Computed values

A free-standing 2D crystal of Se10 Sn2 Ti2 Zr1 (C2/m) (number of layers: 1) was studied in HSE06+D3(BJ), where its computed smallest direct gap equals 1.007 eV.
a Ge1 Pb4 Te5(110) slab (I4) (14.2 Å thick film) was studied in HSE06 hybrid DFT, where its computed smallest direct gap equals 1.593 eV.
Within DFT-LDA, an Ag2 Ge1 S1 Se2(100) slab (Cmc2₁) (6.1 Å thick film) is found to have a computed smallest direct gap of 1.119 eV.
Within DFT (PBEsol), Br6 Po1 Rb2 (Fm3̄m) is found to have a computed smallest direct gap of 2.671 eV.
Within PBEsol+D3(BJ), a Rb4 S1 Se1(112̄0) slab (R3̄m) (8.3 Å thick film) is found to have a computed smallest direct gap of 1.513 eV.
Within DFT (PBEsol), Ca2 La1 O6 Sb1 (P2₁/c) is found to have a computed smallest direct gap of 3.959 eV.
Within HISS, BaTiO3 (C2/c) is found to have a computed smallest direct gap of 6.675 eV. As measured, BaTiO3 (tetragonal, P4mm) has a smallest direct gap of 3.13 eV (single crystal, 298 K, from k^2 extrapolation, optical absorption edge).
Within HISS, RbAgS3 (C2/c) is found to have a computed smallest direct gap of 3.077 eV.
Within HSE06 hybrid DFT, an In2 N4 Sc1 Y1(110) slab (P4mm) (11.7 Å thick film) is found to have a computed smallest direct gap of 1.831 eV.
Within HSE06 hybrid DFT, a Ga1 N4 Sc3(010) slab (C2/m) (6.2 Å thick film) is found to have a computed smallest direct gap of 2.551 eV.
Cd5 Se3 Te2 (R3m) was studied in HISS, where its computed smallest direct gap equals 1.296 eV. As measured, CdSe0.6Te0.4 (hexagonal, P63mc) has a band gap of 1.55 eV (film, optical absorption).
Within rVV10, a free-standing 2D crystal of Pt1 S4 Se2 Sn2 (Cm) (number of layers: 1) is found to have a computed smallest direct gap of 1.247 eV.
Within TM, Pb7 S3 Se4 (C2/m) is found to have a computed smallest direct gap of 0.431 eV.
O4 Si1 Sr2 (Fddd) was studied in r2SCAN meta-GGA, where its computed smallest direct gap equals 4.894 eV.
Ag1 In1 Mg1 Se3 (Cm) was studied in HSE12s, where its computed smallest direct gap equals 1.363 eV.
The (100) surface of CdZn2STe2 (Imm2) (12.6 Å film) was studied in HSE06 hybrid DFT, where its computed smallest direct gap equals 2.222 eV.
Within HSE12, the (101) surface of rutile MgF2 (P42/mnm) (12.8 Å film) is found to have a computed smallest direct gap of 8.844 eV. Measurements on bulk MgF2 (P42/mnm) find an optical gap of 11.8 eV (single crystal).
Within PBEsol+D3(BJ), Al2 Ba1 S4 (I422) is found to have a computed smallest direct gap of 3.846 eV. In the lab, Al2 Ba1 S4 (cubic, Pa-3) shows a band gap of 4.1 eV.
a Ba1 O3(010) slab (Aea2) (14.3 Å thick film) was studied in HSEsol+SOC, where its computed smallest direct gap equals 4.208 eV.
Au1 I6 Tl1 (C2/m) was studied in DFT (PBEsol), where its computed smallest direct gap equals 0.875 eV.
The (001) surface of CsO4Br (I41/amd) (7.4 Å film) was studied in r2SCAN meta-GGA, where its computed smallest direct gap equals 4.496 eV.
a Si1 Te4 Tl2 Zn1(100) slab (I4̄2m) (8.3 Å thick film) was studied in HSE06 hybrid DFT, where its computed smallest direct gap equals 1.451 eV.
MgS (P42/mnm) was studied in HSE06 hybrid DFT, where its computed smallest direct gap equals 4.514 eV.
a Ge4 Se1 Te3(010) slab (P2/c) (16.5 Å thick film) was studied in DFT (PBEsol), where its computed smallest direct gap equals 0.535 eV.